- HfSe<sub>2</sub> (P2<sub>1</sub>/c), (001) face, 6.6 Å thick film: DFT-PBEsol ionization potential 6.16 eV
- MgCdZn<sub>2</sub>O<sub>4</sub> (Amm2), (110) face, 7.7 Å thick film: HSEsol ionization potential 6.23 eV
- PbGeS<sub>3</sub>, neutral lead vacancy (V<sub>Pb</sub>) in a sheet, 20 atoms per supercell: DFT-r2SCAN (remark: doubtful) ionization potential 6.52 eV
- In<sub>3</sub>Al<sub>2</sub>As<sub>5</sub> (R3m), (11-20) face, 4.2 Å thick film: HSE03 ionization potential 5.66 eV
- γ-GaSe (R3m), ultrathin sheet, layer count 1: rev-vdW-DF2 ionization potential 5.99 eV [experiment: GaSe (P-6m2): ionisation energy 5.4 eV (ultraviolet photoemission in ultrahigh vacuum)]
- Ga2AlBi3(100) (I-4m2), 9.0-Å-thick slab: DFT-PBE ionization potential 4.09 eV
- GeBiInTe4, sheet, under +1% of biaxial strain in its plane: r2SCAN+rVV10 (remark: doubtful) ionization potential 5.23 eV
- Al5P3As2, (100) film, about 8 Å thick ({110} on the underlying cubic axes): DFT-PBEsol ionization potential 5.61 eV
- zincblende ZnSe (F-43m), (110) face, 10.0 Å thick film: HSEsol ionization potential 6.36 eV [experiment: ionisation energy 6.82 eV ((110) face, photothreshold)]
- MgBrI, ultrathin sheet: DFT-HSE06 ionization potential 6.84 eV
- In<sub>2</sub>GaSb<sub>2</sub>As (Imm2), (010) face, 13.3 Å thick film: HSEsol ionization potential 4.80 eV
- 2H-SnS<sub>2</sub> (P-3m1), ultrathin sheet, layer count 1: HSE06@PBE ionization potential 7.31 eV [experiment: SnS2 (P-3m1): ionisation energy 6.54 eV]
- InGaPAs (R3m), (11-20) face, 4.1 Å thick film: DFT-PBE ionization potential 5.33 eV
- GeSiCSn (P3m1), (11-20) surface, 7.4 Å film: DFT-PBEsol ionization potential 4.59 eV
- trirutile-type MgTa<sub>2</sub>O<sub>6</sub>, (001) face, 13.8 Å thick film: DFT-PBE ionization potential 7.28 eV
- Mo<sub>3</sub>Se<sub>2</sub>S<sub>4</sub>, ultrathin sheet: DFT-PBE ionization potential 5.67 eV
- alpha-quartz SiO<sub>2</sub> (P3<sub>2</sub>21), (0001) face, 9.1 Å thick film: DFT-r2SCAN ionization potential 8.70 eV [experiment: SiO2 (amorphous): ionisation energy 9.4 eV]
- CsCl, (001) film, about 14 Å thick, with Rb for the outermost Cs: DFT-HSE06 ionization potential 6.99 eV
- Ga3AlP3As (R3m), (11-20) surface, 9.7 Å film: DFT-PBE ionization potential 5.20 eV
- MgZn<sub>2</sub>O<sub>3</sub> (P3m1), (11-20) face, 6.4 Å thick film: DFT-PBE ionization potential 5.66 eV
- Ga<sub>2</sub>NP (P3m1), (11-20) face, 3.6 Å thick film: DFT (LDA) ionization potential 5.57 eV
- AlN, ultrathin sheet: DFT-HSE06 ionization potential 6.13 eV
- Al<sub>3</sub>InGa<sub>2</sub>TeSe<sub>5</sub>, ultrathin sheet: DFT-PBE (remark: doubtful) ionization potential 5.90 eV
- GaAs, (10-10) film, about 10 Å thick, with P for the outermost As: DFT-PBEsol ionization potential 5.22 eV